According to r²SCAN+rVV10, RbTeTl (P2₁3) has a mass per unit volume of 5.41 g/cm³, an energy above the convex hull of competing phases of 73 meV/atom and an E_coh of 2.62 eV/atom. According to r²SCAN+U, BiFe2F3 (C2) has a V/N of 16.3 Å^3/atom. According to GGA-PBE, KVO2 (I-42d) has a largest atomic magnetic moment of 1.42 μB, a saturation magnetization of 0.36 T, a magnitude of the spin polarisation of the Fermi-level density of states of 100 % and a ferromagnetic stabilization energy relative to the lowest competing magnetic order of 43 meV per magnetic atom. At the r²SCAN+rVV10 level, SrNiN (Pnma) shows a V/N of 17.6 Å^3/atom. According to GGA-PBE, CoCl2 (P42/mnm) has a largest atomic magnetic moment of 2.40 μB, a saturation magnetization of 0.00 T and a ferromagnetic stabilization energy relative to the lowest competing magnetic order of -60 meV per magnetic atom. As measured, CoCl2 (rhombohedral, R-3m) has an ordered moment of 3.1 μB (for Co, neutron diffraction). According to r²SCAN, Na2S (P63/mmc) has a magnetic moment per atom of 0.00 μ_B/atom. According to GGA-PBE, Fe₂Ga₄Li (I4/mmm) has a V/N of 14.3 Å^3/atom. At the r²SCAN+U level, Cr₂F₁₂Li₃Na₃ (Ia3̄d) shows a V/N of 11.5 Å^3/atom. In the lab, it shows a volume of 11.71 Å³/atom (diffraction).